Benchmark for Fe3Ge (P63/mmc)

### Lattice constant a
| source | value | notes |
|---|---|---|
| LDA | 4.955 Å | calculated |
| experiment | 5.175 Å | - |

### Lattice constant c
| source | value | notes |
|---|---|---|
| LDA | 4.037 Å | calculated |
| experiment | 4.222 Å | diffraction |
| experiment | 4.226 Å | - |

### Volume
| source | value | notes |
|---|---|---|
| LDA | 10.73 Å³/atom | calculated |
| SevenNet-l3i5 (machine-learned potential) | 12.03 Å³/atom | calculated |
| experiment | 12.21 Å³/atom | diffraction |

### Net moment
| source | value | notes |
|---|---|---|
| LDA | 0.97 μB/atom | calculated |
| experiment | 1.65 μB | saturation moment per atom, ε (hexagonal) |
| experiment | 1.43 μB | saturation moment per atom, Ni3Sn type |
| experiment | 1.64 μB/atom | give or take 0.09, at 5 K, by vibrating-sample magnetometry, on a polycrystal |